First-principles data

Q: What does DFT (LDA) give for La,Mo-codoped polar orthorhombic HfO$_{2}$ (Pca2₁) with 12.5% La and 6.25% Mo on the cation sites (no applied stress, one SQS realization with cell contents Hf$_{26}$La$_{4}$Mo$_{2}$O$_{64}$) (remark: not checked against measurements)?
A: The a is 5.259 Å, the b-axis lattice constant is 5.060 Å and the lattice constant c is 5.076 Å.

Task: estimate the r²SCAN+rVV10 result for wurtzite AlN with Y on 50% of the cation sites (stress-free, one quasi-random Al24Y24N48 cell) (remark: not checked against measurements).
Answer: a 3.511 Å and lattice constant c 5.143 Å

Task: estimate the RPBE result for Rh [Fm$\bar{3}$m, no. 225].
Answer: lattice constant a 3.853 Å
In the lab, it shows a = 3.8 Å (fcc).

Task: estimate the r²SCAN+rVV10 result for the polar Pca2₁ phase of ZrO$_{2}$ with 6.25 cat.% Bi and compensating vacancies on 1.56% of O sites (no applied stress, one SQS realization with cell contents Zr$_{30}$Bi$_{2}$O$_{63}$) (remark: not checked against measurements).
Answer: a 5.303 Å, b-axis lattice constant 5.076 Å and lattice constant c 5.115 Å

Task: estimate the DFT-PBEsol result for TiO$_{2}$ in its rutile form ((110) film at +1% biaxial strain, space group Imma, the ideal rutile cell's axes a ≤ b) (remark: not checked against measurements).
Answer: lattice constant a 4.603 Å, b-axis length 4.603 Å, lattice parameter c 2.969 Å, volume per formula unit 31.45 Å^3 and max. cell-angle deviation from 90° 0.9 °

Task: estimate the r²SCAN+rVV10 result for B-substituted Al$_{0.75}$Sc$_{0.25}$N in the rocksalt structure (B cation-site fraction 4.17%) (no applied stress, one SQS realization with cell contents Al$_{34}$Sc$_{12}$B$_{2}$N$_{48}$) (remark: not checked against measurements).
Answer: a 4.176 Å

Task: estimate the DFT (LDA) result for polar orthorhombic (Pca21) HfO2 with N on 3.12% of the anion sites and compensating vacancies on 1.56% of the O sites (stress-free, Hf32O61N2 cell) (remark: not checked against measurements).
Answer: a 5.178 Å, b-axis lattice constant 4.980 Å and lattice constant c 5.016 Å

Task: estimate the DFT-PBEsol result for rock salt Al0.67Sc0.33N with Y on 2.08% of the cation sites (stress-free, one quasi-random Al31Sc16YN48 cell) (remark: not checked against measurements).
Answer: a 4.233 Å

Task: estimate the DFT (LDA) result for Mg/W co-substituted wurtzite AlN with cation-site fractions of 12.5% Mg and 4.17% W (no applied stress, one SQS realization with cell contents Al$_{40}$Mg$_{6}$W$_{2}$N$_{48}$) (remark: not checked against measurements).
Answer: a 3.142 Å and lattice constant c 4.957 Å

Q: What does DFT-PBEsol give for rocksalt-structured GaN with 25% of its cation sites taken by Zn and 12.5% by Nb (no applied stress, one SQS realization with cell contents Ga$_{30}$Zn$_{12}$Nb$_{6}$N$_{48}$) (remark: not checked against measurements)?
A: The a is 4.286 Å.

Task: estimate the hybrid DFT (HSE06) result for wurtzite AlN with Mg and Hf substituting for 12.5% and 12.5% of all cations, respectively, and successively filling neighboring (0001) planes (variable-cell relaxation to zero stress, Al$_{36}$Mg$_{6}$Hf$_{6}$N$_{48}$ supercell) (remark: not checked against measurements).
Answer: a 3.180 Å and lattice constant c 5.120 Å

Task: estimate the DFT (LDA) result for wurtzite GaN with Ca on 16.7% of the cation sites and Ti on 16.7% of the cation sites (stress-free, one quasi-random Ga32Ca8Ti8N48 cell) (remark: not checked against measurements).
Answer: a 3.270 Å and lattice constant c 5.195 Å

Task: estimate the r²SCAN+rVV10 result for the polar Pca2₁ phase of ZrO$_{2}$ with 6.25 cat.% Y and compensating vacancies on 1.56% of O sites ((111) growth plane, -1% biaxial strain, disorder represented by a single quasi-random Zr$_{30}$Y$_{2}$O$_{63}$ supercell) (remark: not checked against measurements).
Answer: a 5.253 Å, b-axis lattice constant 5.060 Å and lattice constant c 5.103 Å

Q: What does r²SCAN+rVV10 give for Y-substituted Al$_{0.67}$Sc$_{0.33}$N in the layered hexagonal phase, kept flat, with Y at 12.5% cation-site occupancy (no applied stress, one SQS realization with cell contents Al$_{26}$Sc$_{16}$Y$_{6}$N$_{48}$) (remark: not checked against measurements)?
A: The a is 3.512 Å and the lattice constant c is 4.425 Å.

Task: estimate the DFT (r2SCAN) result for polar orthorhombic ZrO$_{2}$ (space group 29) with a cation-site Ti fraction of 12.5% ((111) growth plane, +2% biaxial strain, disorder represented by a single quasi-random Zr$_{28}$Ti$_{4}$O$_{64}$ supercell) (remark: not checked against measurements; the polar phase is strongly distorted).
Answer: a 5.365 Å, b-axis lattice constant 5.063 Å and lattice constant c 5.095 Å

Task: estimate the DFT-PBEsol result for MoSi$_{2}$ [I4/mmm, no. 139] (C11b structure, at a constant hydrostatic tensile stress of 2 GPa).
Answer: lattice constant a 3.203 Å and lattice parameter c 7.844 Å
Experiment gives MoSi2 (tetragonal, I4/mmm) at ambient pressure a = 3.2, c = 7.8 Å.

Q: What does DFT (LDA) give for wurtzite AlN alloyed with Hf at 2.08% of the metal sites and C at 2.08% of the non-metal sites (no applied stress, one SQS realization with cell contents Al$_{47}$HfCN$_{47}$) (remark: not checked against measurements)?
A: The a is 3.106 Å and the lattice constant c is 4.936 Å.

Q: What does r²SCAN+rVV10 give for La-substituted GaN in the layered hexagonal phase, kept flat, with La at 16.7% cation-site occupancy (Ga$_{40}$La$_{8}$N$_{48}$ SQS supercell, one configuration, coherent with wurtzite (0001) at -1% biaxial strain) (remark: not checked against measurements)?
A: The a is 3.280 Å and the lattice constant c is 5.698 Å.

Task: estimate the DFT (r2SCAN) result for CaGa [Cmcm, no. 63] (axes a < c < b) (remark: the lattice has imaginary phonons at 295 K in one or more functionals).
Answer: lattice constant a 4.125 Å, cell length b 11.459 Å and lattice parameter c 4.361 Å
Experimentally, it has a = 4.193, b = 11.447, c = 4.385 Å (diffraction, on the paper's own axes).

Q: What does DFT (LDA) give for TiO$_{2}$ in the rutile structure with Y on 2 of the Ti sites and 1 O site left vacant in 8 formula units (lowest-energy configuration found, zero stress, space group Imm2, ideal rutile axes a ≤ b) (remark: not checked against measurements)?
A: The lattice constant a is 4.704 Å, the b-axis length is 4.704 Å, the lattice parameter c is 3.105 Å, the volume per formula unit is 34.18 Å^3 and the max. cell-angle deviation from 90° is 5.9 °.

Task: estimate the r²SCAN+rVV10 result for wurtzite GaN containing 16.7 at.% yttrium relative to total cations ((0001) growth plane, -2% biaxial strain, disorder represented by a single quasi-random Ga$_{40}$Y$_{8}$N$_{48}$ supercell) (remark: not checked against measurements).
Answer: a 3.219 Å and lattice constant c 5.331 Å

Task: estimate the hybrid DFT (HSE06) result for the polar Pca2₁ phase of ZrO$_{2}$ with 18.8 cat.% Gd and compensating vacancies on 4.69% of O sites (no applied stress, one SQS realization with cell contents Zr$_{26}$Gd$_{6}$O$_{61}$) (remark: not checked against measurements; the polar phase is strongly distorted; a more distorted form of the stress-free polar phase is lower).
Answer: a 5.259 Å, b-axis lattice constant 5.141 Å and lattice constant c 5.174 Å

Q: What does r²SCAN+rVV10 give for the polar Pca2₁ phase of Hf$_{0.5}$Zr$_{0.5}$O$_{2}$ with 12.5 cat.% Ga and compensating vacancies on 3.12% of O sites ((111) growth plane, +2% biaxial strain, disorder represented by a single quasi-random Hf$_{14}$Zr$_{14}$Ga$_{4}$O$_{62}$ supercell) (remark: not checked against measurements; the polar phase is strongly distorted)?
A: The a is 5.279 Å, the b-axis lattice constant is 5.035 Å and the lattice constant c is 5.119 Å.

Q: What does DFT-PBEsol give for the polar Pca2₁ phase of Hf$_{0.5}$Zr$_{0.5}$O$_{2}$ with 6.25 cat.% Pb and compensating vacancies on 3.12% of O sites (no applied stress, one SQS realization with cell contents Hf$_{15}$Zr$_{15}$Pb$_{2}$O$_{62}$) (remark: not checked against measurements)?
A: The a is 5.274 Å, the b-axis lattice constant is 5.026 Å and the lattice constant c is 5.093 Å.